| crystal | symmetry | case | observed | functional | remark | V/N [Å^3/atom] |
|---|---|---|---|---|---|---|
| SiN2 | Pa-3 | -2.4% uniaxial strain along [001] | - | mBEEF | - | 7 |
| AgCuGeHgTe₄ | No. 5 | I4̄-type ordering | - | PET-OMat-S (machine-learned potential) | - | 31 |
| strontium zirconium trioxide | No. 148 | - | SrZrO3 (Pnma): volume = 13.79 Å³/atom (diffraction) | DFT-PBEsol | - | 15 |
| NbS₄Ta₂ | No. 6 | - | - | PET-MAD-S 1.6 (machine-learned potential) | - | 19 |
| Cu₂MgSiTe₄ | No. 38 | - | - | DFT-PBEsol | - | 27 |
| cubic Laves phase NpOs₂ | - | - | volume = 17.78 Å³/atom (diffraction) | DFT (LDA) | - | 17 |
| CNNbY | No. 187 | - | - | vdW-DF3-opt2 | - | 13 |
| MgAl2ZrO6 | P-3m1 | - | - | rigid-ion Morse (force field) | - | 11 |
| ordered Ta₃Te₁.₅S₀.₅ | No. 38 | pressurized to 4 GPa | - | r2SCAN+D3(BJ) | - | 20 |
| ordered Cs₀.₅Rb₁.₅PbSn | No. 6 | - | - | DFT (LDA) | - | 40 |
| BaCo₂Ga₅ | No. 71 | - | - | SevenNet-l3i5 (machine-learned potential) | - | 19 |
| ordered Cd₀.₅Hg₀.₅O | No. 122 | - | Cd0.5Hg0.5O (C2/m): volume = 15.04 Å³/atom (diffraction) | DFT (r2SCAN) | - | 17 |
| Y4SnTe4 | C2/m | - | - | MACE-MPA-0 (machine-learned potential) | - | 33 |
| AsS2 | C2/m | - | - | rev-vdW-DF2 | - | 21 |
| uranium digermanide | No. 65 | +3% equibiaxial strain in (100) | - | DFT-PBEsol | - | 20 |
| C₁₂H₄F₄Cl₂O₂ | No. 2 | - | - | HSE06+D3 | - | 13 |
| Ba₂C₆Ir | No. 225 | - | - | DFT (r2SCAN) | - | 14 |
| AuPb₂Pt | No. 51 | - | - | DFT (r2SCAN) | - | 24 |
| C6H8N2O2 | P21/c | +2.4% biaxial strain in the (001) plane | unstrained C6H8N2O2 (P21/c): volume = 9.13 Å³/atom (100 K, diffraction) | r2SCAN+D3(BJ) | - | 9 |
| C₁₂H₆Se₆ | No. 15 | pressurized to 8 GPa | C12H6Se6 (C2/c) at ambient pressure: volume = 16.01 Å³/atom (295 K, diffraction) | PET-OMat-S+D3(BJ) (machine-learned potential) | - | 11 |
| ordered Mg₀.₅Cd₀.₅Sn₂O₃ | No. 6 | - | - | r2SCAN+D3(BJ) | - | 17 |
| S₂TiV | No. 162 | - | - | DFT (r2SCAN) | - | 14 |
| C₁₆H₁₁BrO | No. 14 | - | volume = 10.64 Å³/atom (153 K, diffraction) | r2SCAN+D3(BJ) | doubtful: the cell isn't fully relaxed | 10 |
| ordered Sc₄.₅In₁.₅N | No. 164 | - | - | PET-MAD-S 1.6 (machine-learned potential) | - | 19 |
| calcium pyrotantalate | No. 227 | - | volume = 12.67 Å³/atom (diffraction) | vdW-DF2 | - | 14 |
| C₁₂H₁₆Cl₂AuN₄O₈ | No. 2 | - | - | SCAN+rVV10 | - | 9 |
| Hf3PtSe8 | P1 | -1% biaxial strain in the (001) plane | - | HSE06+D3 | - | 24 |
| ordered Hg₀.₇₅Zn₀.₂₅S | No. 38 | Imm2-type ordering | - | Stillinger-Weber (force field) | - | 24 |
| RuSiTa | No. 62 | - | - | PET-OMat-S (machine-learned potential) | - | 15 |
| Ru2NiAl | P4/mmm | - | - | DFT (r2SCAN) | - | 13 |
| MoSi2-type Ti2Pd | I4/mmm | - | volume = 16.00 Å³/atom (diffraction) | DFT-PBEsol | - | 16 |
| GeNi₃Pt₃Si₂ | No. 119 | pressurized to 6 GPa | - | MS2 | - | 14 |